Simulation summary

At the r²SCAN level, CuPtAgAl (F-43m, No. 216) shows a volume of 14.6 Å³ per atom.

According to HSE06, Co4Pd5In (P4/mmm, No. 123) (remark: doubtful: the cell isn't fully relaxed) has a volume of 14.6 Å³ per atom.

According to PET-OMat-S (machine-learned potential), NbNi2 (Fd-3m, No. 227) has a volume of 13.0 Å³ per atom.

According to r²SCAN, Ta3W2Mo3 (Pmmm, No. 47) (-1% biaxial strain in the (001) plane) has a volume of 16.3 Å³ per atom.

At the rev-vdW-DF2 level, WNbSeTe3 (P3m1, No. 156) shows a volume of 24.9 Å³ per atom.

At the PBEsol level, SrCaAsN (Cmcm) shows a volume of 21.1 Å³ per atom.

According to PBEsol, ZnSbAs (P3m1, No. 156) has a volume of 21.0 Å³ per atom.

At the r²SCAN level, Ca2ZrPbO6 (P2_1/c, No. 14) shows a volume of 13.3 Å³ per atom.

According to HSE06, PdCu2Zn2 (R-3m, No. 166) has a volume of 13.4 Å³ per atom.

When NiMn (Pm-3m) is measured, the volume is 13.23 Å³/atom (diffraction). According to r²SCAN, B2 NiMn (Pm-3m, No. 221) has a volume of 12.5 Å³ per atom.

According to PBEsol+D3(BJ), stannite copper cadmium germanium selenide (I-42m, No. 121) (-1% biaxial strain in the (001) plane) has a volume of 21.8 Å³ per atom.

At the HSE06 level, Bi2LaAlO6 (R3) shows a volume of 14.5 Å³ per atom.

According to PBEsol, Cd5ZnS4Te2 (P3m1, No. 156) has a volume of 26.7 Å³ per atom.

According to PBEsol, Cu2HgGeSeTe3 (Cm, No. 8) (-1.2% biaxial strain in the (001) plane) has a volume of 26.4 Å³ per atom.

As measured, unstrained C4HN5 (P21/c) has a volume of 12.52 Å³/atom (110 K, diffraction). According to r2SCAN+D3(BJ), C4HN5 (P2_1/c, No. 14) (+1% uniaxial strain along [100]) has a volume of 12.3 Å³ per atom.

At the PET-OMat-S+D3(BJ) (machine-learned potential) level, Ca4P2ClI (R-3m, No. 166) shows a volume of 26.5 Å³ per atom.

Experimentally, unstrained GaS (P63/mmc) has a volume of 21.57 Å³/atom (diffraction). According to rev-vdW-DF2, 2H-gallium(II) sulfide (+0.75% uniaxial strain along [11-20]) has a volume of 21.8 Å³ per atom.

At the PBEsol level, ScTiCu4In2 (I4mm, No. 107) shows a volume of 15.6 Å³ per atom.

In the lab, unstrained TaPt3 (Pmmn) shows a volume of 15.39 Å³/atom (diffraction). According to TM, TaPt3 (Pm-3m) (+1% biaxial strain in the (110) plane) has a volume of 15.6 Å³ per atom.

According to r2SCAN+rVV10, ScMn2In4 (I4/mmm, No. 139) has a volume of 20.3 Å³ per atom.

In the lab, unstrained Ta2O5 (Pmmm) shows a volume of 12.73 Å³/atom (diffraction). According to PBEsol, B-tantala (C2/c, No. 15) (+0.5% biaxial strain in the (001) plane) has a volume of 12.0 Å³ per atom.

As measured, Cl (Cmce) at ambient pressure has a volume of 29.12 Å³/atom (160 K, diffraction). According to r2SCAN+D3(BJ), Cl (chlorine) (Cmce, No. 64) (at 3 GPa) has a volume of 22.1 Å³ per atom.

At the HSE06 level, Sr3Nb2O8 (R-3m) shows a volume of 15.8 Å³ per atom.

As measured, unstrained SnS (Pnma) has a volume of 24.31 Å³/atom (diffraction). According to optB88-vdW, TlI-type tin monosulfide (-2% biaxial strain in the (010) plane) has a volume of 24.9 Å³ per atom.

At the PET-OMat-S (machine-learned potential) level, KLaTe4 (P4/nbm) shows a volume of 37.3 Å³ per atom.

Experimentally, unstrained Ni (Fm-3m) has a volume of 10.94 Å³/atom (diffraction). According to PBEsol, Ni (nickel) (+1% biaxial strain in the (110) plane) has a volume of 10.5 Å³ per atom.

At the r2SCAN+rVV10 level, WNi4Al3 (I4/mmm, No. 139) shows a volume of 12.2 Å³ per atom.

According to rev-vdW-DF2, As2SbTe3 (P-3m1) has a volume of 28.5 Å³ per atom.

At the r²SCAN level, ScTa6Nb2 (P-3m1, No. 164) shows a volume of 18.6 Å³ per atom.

According to vdW-DF2, VWGe4 (C2/m, No. 12) has a volume of 16.9 Å³ per atom.

At the PET-MAD-S 1.6 (machine-learned potential) level, MgHg2SSe2 (Cmc2_1, No. 36) shows a volume of 27.3 Å³ per atom.

At the PBEsol level, AlCu6 (C2/m, No. 12) shows a volume of 11.7 Å³ per atom.